Simulation summary

In2PbCl2Br2 in C2/m, -2.4% biaxial strain in the (001) plane by DD-r2SCANH -> computed band gap 2.90 eV
hexagonal ZnCN2 in P63/mmc by DFT (PBEsol) -> average volume per atom 10.5 Å³ per atom; vs experimental value: ZnCN2 (I-42d): volume 13.16 Å³/atom (293 K, diffraction)
tetragonal SbGaO2S in P4mm by DFT (r2SCAN) -> computed min. direct gap 2.743 eV
tetragonal Ca2ZrTiN4 in P4mm by DFT (r2SCAN) -> density ρ 3.875 g/cm^3, nearest-neighbor distance averaged over all atoms 2.064 Å, a 3.863 Å, c lattice constant 7.906 Å, average first-shell bond length around the Ca site 2.958 Å
tetragonal Sc2Fe9Ga in P4/mmm by PBEsol+DMFT -> largest long-lived d-shell local moment in the paramagnetic state 1.743 Bohr magnetons, largest unscreened (instantaneous) d-shell local moment 2.312 Bohr magnetons
Na2Ta2Se3S in P3m1, -2% biaxial strain in the (0001) plane by hybrid DFT (HSE06) -> computed min. direct gap 1.787 eV, directionally averaged hole effective mass (harmonic mean) 0.449 m0, strain energy 9.735 meV per atom, average in-plane stress (tensile positive) -3.999 GPa
tetragonal MgLi4P2 in P42/mnm by MACE-MPA-0 (machine-learned potential) -> formation enthalpy -0.61 eV atom⁻¹
tetragonal CoGe2 in P42/mnm by hybrid DFT (HSE06) -> average volume per atom 16.2 Å³ per atom
trigonal Mn3Si2Te6 in P-31c, pressure: 4.5 GPa by DFT (r2SCAN) (remark: not the ground state) -> density of states N(E) averaged over approximately EF ± 0.4 eV 0.390 states/eV per atom, near-EF spin polarization 11.75 %, largest single-site spin moment (m_max) 3.836 Bohr magnetons; vs experimental value: Mn3Si2Te6 (P-31c) at ambient pressure: ordered moment 4.2 μB (single crystal, for Mn, 4 K, single-crystal neutron diffraction)
monoclinic FePtAs6 in C2/m by hybrid DFT (HSE06) -> computed band gap 0.26 eV
tetragonal BiOBr, -4.5% biaxial strain parallel to (001) by DFT (LDA) -> onset energy of strong light absorption (abs. coeff. 10/μm) 3.596 eV, reflectivity at 589 nm 22.96 %, index of refraction at 589 nm 2.840, k (589 nm) 0.000, index of refraction at 193 nm 1.804, k (193 nm) 2.180; vs experimental value: BiOBr (layered BiOBr, P4/nmm): refractive index 2.2 (nanostructure, at 1550 nm, in the basal plane, spectral ellipsometry)
1T-SiTe2 in P-3m1, +2.4% uniaxial strain along [1-100], other dimensions held by HSE06+D3(BJ) -> average Fermi velocity 4.968 10⁵ m/s, strain energy 3.929 meV per atom, uniaxial stress (+ tensile, − compressive) 2.143 GPa
tetragonal Ti3W2Rh in I4/mmm, I4/mmm-ordered, unlike-pair fraction 56% by DFT (PBEsol) -> average volume per atom 15.1 Å³ per atom
Ni3Se2 in Cmcm, on the lattice of Ni3Te2 by AM05 -> density of states N(E) averaged over approximately EF ± 0.2 eV 1.204 states/eV per atom
rhombohedral Y2IrCo3 in R-3m by DFT (r2SCAN) -> average volume per atom 16.2 Å³ per atom
monoclinic GaSc2InN4 in P2/m by DFT (r2SCAN) -> average volume per atom 11.3 Å³ per atom
tetragonal Cu2PbAs2 in I-42d by hybrid DFT (HSE06) -> density of states N(E) averaged over approximately EF ± 0.2 eV 0.205 states/eV per atom
cubic perovskite AgTaO3, keeping the KTaO3 lattice by DD-r2SCANH -> computed band gap 3.57 eV
orthorhombic Ga4Al4P5As3 in Pmm2 by PET-OMat-S (machine-learned potential) -> formation enthalpy -0.47 eV atom⁻¹
monoclinic Cd4Zn2S3Te3 in Cm, -1% biaxial strain parallel to (001) by GW (G0W0 from r2SCAN) -> computed band gap 1.13 eV
monoclinic CsNaZn3O4 in Cm by DFT (PBEsol) -> computed band gap 1.40 eV
rhombohedral CdNiC2O6 in R-3 by DFT (PBEsol) -> formation enthalpy -1.29 eV atom⁻¹
In3GaSe4 in R3m by PET-MAD-S 1.6+D3(BJ) (machine-learned potential) (remark: without LO-TO splitting) -> ω_max(Γ) 262 cm^-1
tetragonal TiMo5Ir2 in P-4m2, uniaxial [100] strain of +1.5% by DFT (PBEsol) -> density of states N(E) averaged over approximately EF ± 0.2 eV 1.032 states/eV per atom, strain energy 4.338 meV per atom, uniaxial stress (+ tensile, − compressive) 6.337 GPa
Sc5Bi4S in I4/mmm by BEEF-vdW -> density of states N(E) averaged over approximately EF ± 0.2 eV 0.336 states/eV per atom
tetragonal CaNi2AlIn in I-4m2 by HSEsol -> density of states N(E) averaged over approximately EF ± 0.2 eV 0.422 states/eV per atom
orthorhombic NbTa2Ge2Si4 in Fmm2 by WC+SOC -> computed band gap 0.00 eV
hexagonal Fe3As in P63/mmc by hybrid DFT (HSE06) (remark: without LO-TO splitting) -> ω_max(Γ) 269 cm^-1
In2Si2O7 in P21/m, on the lattice of Y2Si2O7 by DFT (r2SCAN) -> effective mass of electrons 0.35 m0
monoclinic Zr3SnSe2Te6 in P2/m by r2SCAN+rVV10 -> average volume per atom 30.6 Å³ per atom
C8H10 in Pbca, -1.5% biaxial strain in the (100) plane by HSE06+D3 -> a 5.962 Å, b-axis length 16.31 Å, density ρ 1.057 g/cm^3, nearest-neighbor distance averaged over all atoms 1.100 Å, shortest C–neighbor distance in the first coordination shell 1.066 Å, distance from C to its farthest first-shell neighbor 1.202 Å; vs experimental value: C8H10 (Pbca): a = 5.953, b = 16.743, c = 7.059 Å (150 K, diffraction, on the paper's own axes)
tetragonal CdY2GaO in P4/mmm by HISS -> computed band gap 0.00 eV